Q: What does r²SCAN give for HfAgZn4 in P4/mmm?
A: The density of states within about 0.2 eV of the Fermi level is 0.334 states/eV per atom, the Drude plasma energy (mean over directions) is 5.764 eV, the Drude plasma energy (in the basal plane) is 6.385 eV, the Drude plasma energy (along c) is 4.257 eV, the resistivity times mean free path, ρλ (mean over directions) is 12.05 10⁻¹⁶ Ω m² and the resistivity times mean free path, ρλ (in the basal plane) is 9.829 10⁻¹⁶ Ω m².

Q: What does HSE06 give for tetragonal InBi in I4/m, #87?
A: The density of states within about 0.2 eV of the Fermi level is 0.454 states/eV per atom.

Task: estimate the r²SCAN result for trigonal BaMn2P2 in P-3m1, #164 (remark: doubtful: it relaxed to a cell whose proportions differ from the given one's by over 8%).
Answer: density of states within about 0.2 eV of the Fermi level 0.266 states/eV per atom, spin polarisation near the Fermi level -11.22 % and largest spin moment on one atom 4.375 μB
Measurements on BaMn2P2 (ThCr2Si2-type tetragonal, I4/mmm) find an ordered moment of 4.2 μB (powder, for Mn, neutron diffraction).

Task: estimate the AM05 result for orthorhombic ZnSbS in Pmn2_1, #31.
Answer: density of states within about 0.2 eV of the Fermi level 0.117 states/eV per atom

Task: estimate the HSE06 result for monoclinic NbAl2 in P2/m, #10.
Answer: density of states within about 0.2 eV of the Fermi level 0.424 states/eV per atom

Task: estimate the r²SCAN result for NbNi2 in Immm (on the lattice of NbPt2).
Answer: density of states within about 0.2 eV of the Fermi level 0.927 states/eV per atom and mean Fermi velocity 3.619 10⁵ m/s

Q: What does rMS-RPBEl give for orthorhombic AgAuO2 in Pmmm, #47?
A: The density of states within about 0.2 eV of the Fermi level is 0.177 states/eV per atom and the mean Fermi velocity is 2.916 10⁵ m/s.

Q: What does PBEsol give for tetragonal RuNi2Al3 in P4/mmm, #123?
A: The density of states within about 0.2 eV of the Fermi level is 0.369 states/eV per atom, the shear modulus (Hill average) is 100.6 GPa, the Young's modulus (Hill average) is 255.4 GPa, the elastic constant C11 is 270.9 GPa, the elastic constant C12 is 150.8 GPa and the elastic constant C13 is 124.9 GPa.

Task: estimate the TM result for alpha-Ti (+0.5% uniaxial strain along [11-20]).
Answer: density of states within about 0.2 eV of the Fermi level 1.033 states/eV per atom, mean Fermi velocity 2.868 10⁵ m/s, energy relative to the unstrained cell 0.057 meV/atom and uniaxial stress, positive in tension 0.772 GPa

Q: What does BEEF-vdW give for tetragonal TiNbCN in P4/mmm, #123 (on the lattice of ZrNbCN)?
A: The density of states within about 0.2 eV of the Fermi level is 0.472 states/eV per atom and the mean Fermi velocity is 6.068 10⁵ m/s.

Task: estimate the LDA result for monoclinic Pd3TeS3Se2 in Cm, #8.
Answer: density of states within about 0.2 eV of the Fermi level 0.413 states/eV per atom

Q: What does LDA give for tetragonal Mg3Sc4Ti in P4/mmm, #123?
A: The density of states within about 0.2 eV of the Fermi level is 1.235 states/eV per atom.

Task: estimate the LDA result for monoclinic ordered Sr0.25Ca0.75Ge in Cm, #8.
Answer: density of states within about 0.2 eV of the Fermi level 0.427 states/eV per atom

Task: estimate the rev-vdW-DF2 result for Ti3Ru4Cu in R-3m (on the lattice of Ti3Ru4Al).
Answer: density of states within about 0.2 eV of the Fermi level 0.709 states/eV per atom

Q: What does HISS give for Ag2CoAl3 in P4/mmm?
A: The density of states within about 0.2 eV of the Fermi level is 0.122 states/eV per atom, the spin polarisation near the Fermi level is -3.01 % and the largest spin moment on one atom is 1.363 μB.

Q: What does rev-vdW-DF2 give for tetragonal MgZn2WAs4 in I-42m, #121?
A: The density of states within about 0.2 eV of the Fermi level is 0.130 states/eV per atom.